Computed values

| crystal | space group | case | method | remark | E_vac − EF [eV] | observed |
|---|---|---|---|---|---|---|
| (112̄0) hexagonal C2 Cr1 Nb1 surface | P6̄m2, No. 187 | 5.8 Å thick layer | DFT-PBE | doubtful | 3.81 | - |
| GeBi2Te4 | R3m | sheet, 2 layers | rev-vdW-DF2 | doubtful | 4.46 | - |
| (100) orthorhombic Fe1 S1 Te1 surface | Pmn2₁, No. 31 | 7.2 Å thick layer | DFT-PBEsol | doubtful | 4.82 | - |
| (110) tetragonal Cr1 N3 Ti2 surface | I4/mmm, No. 139 | 8.4 Å thick layer | DFT (LDA) | - | 3.64 | - |
| YAl2Ge2 | P-3m1 | (11-20) surface, 6.4 Å film | DFT-PBEsol | - | 3.99 | - |
| Ge1 Sn1 Te4 | - | ultrathin sheet | DFT (LDA) | - | 5.34 | - |
| (112̄0) hexagonal P1 Ta1 surface | P6̄m2, No. 187 | 11.5 Å thick layer | DFT-PBEsol | - | 4.22 | - |
| (001) B19 TiPd surface | Pmma, No. 51 | 9.8 Å thick layer | optB86b-vdW | - | 4.11 | - |
| (110) tetragonal Pd1 Ti2 Zn1 surface | P4mm, No. 99 | 9.0 Å thick layer | DFT-PBE | - | 4.32 | - |
| ScAlN2 | R-3m | (10-10) surface, 5.2 Å film | DFT-PBE | - | 3.74 | - |
| Bi2In2As3Br3 | - | neutral Br vacancy (site 3 of 3) in a sheet, 20-atom cell | DFT (LDA) | doubtful | 4.92 | - |
| NbC | - | (001) film, about 11 Å thick, with Hf for the outermost Nb | DFT-r2SCAN | - | 3.29 | - |
| (001) cubic Mo₄GaS₈ surface | - | 9.8 Å thick layer | DFT-PBE | doubtful | 5.06 | - |
| (100) MnP-type FeP surface | Pnma, No. 62 | 5.1 Å thick layer | DFT-PBEsol | not the ground state | 5.10 | - |
| (110) cubic B1 Sb1 surface | F4̄3m, No. 216 | 5.5 Å thick layer | r²SCAN+D3(BJ) | - | 5.24 | - |
| (001) orthorhombic Pt1 Sn4 surface | Ccce, No. 68 | 9.8 Å thick layer | DFT-PBEsol | - | 4.41 | Pt1 Sn4 (orthorhombic Pt1 Sn4, Ccce): work function 4.7 eV (film, (010) face, photoemission secondary electron cut-off) |